Calculated properties

When MgNiFe4O8 (alloy, Fd-3m) is measured, the saturation moment per atom is 0.2132 μB (nanostructure, 5 K, SQUID saturation magnetization).
Task: estimate the r2SCAN+U result for MgNiFe₄O₈ (R3m).
Answer: net magnetization 0.86 μB/atom

Q: What does r²SCAN give for CuPt-type InAlP$_{2}$?
A: The net magnetization is 0.00 μB/atom.